Simulation summary

We ran PBEsol on Ba2ZrHfO6 [Fm-3m] and found that its heat of formation is -3.40 eV per atom. When CoPt2NiGe4 [Pm] is calculated with SevenNet-l3i5 (machine-learned potential), the heat of formation is -0.39 eV per atom. When WReSe4 [P-6m2] is calculated with PBE+D3(BJ), the heat of formation is -0.31 eV per atom. We ran PET-OMat-S (machine-learned potential) on MoSnS4 [Cmmm] and found that its heat of formation is -0.27 eV per atom. When ZrSi3Ge4 [P3m1] is calculated with PET-MAD-S 1.6 (machine-learned potential), the heat of formation is 0.13 eV per atom. When Ag2GeO3 [Pmmn] is calculated with PBEsol, the heat of formation is -0.79 eV per atom. When Cs4CaPb3Br12 [Im-3m] is calculated with r2SCAN, the heat of formation is -1.78 eV per atom. When In4Se3S [P-3m1] (P-3m1 order with 0% unlike pairs) is calculated with PET-OMAD-S+D3(BJ) (machine-learned potential), the heat of formation is -0.46 eV per atom. We ran BLYP+D3(BJ) on cubic Sr2Si [Fm-3m] and found that its heat of formation is -0.54 eV per atom. Experimentally, Sr2Si (Pnma) has a formation enthalpy of -119.1 kJ/mol (powder, 298 K, Knudsen effusion mass spectrometry and weight loss). We ran vdW-DF-cx on WMoN2I2 [P-6m2] and found that its heat of formation is 0.12 eV per atom. We ran rev-vdW-DF2 on Si2CGe [P-4m2] (remark: doubtful: it includes the strain energy of another functional's geometry) and found that its heat of formation is 0.31 eV per atom. When Ta2HfNbCo6Ge2 [P3m1] is calculated with r2SCAN (remark: doubtful: it includes the strain energy of another functional's geometry), the heat of formation is -0.27 eV per atom.